Calculated properties

ZnO (space group F-43m), +2% biaxial strain in the (001) plane
functional: PBEsol
cell volume per atom: 12 Å³/atom
measured: unstrained ZnO (P63mc): volume = 11.90 Å³/atom (293 K, diffraction)

kotulskite (PdTe) (space group P63/mmc), -1.5% biaxial strain in the (0001) plane
functional: LDA
cell volume per atom: 20 Å³/atom
measured: unstrained PdTe (P63/mmc): volume = 21.17 Å³/atom (diffraction)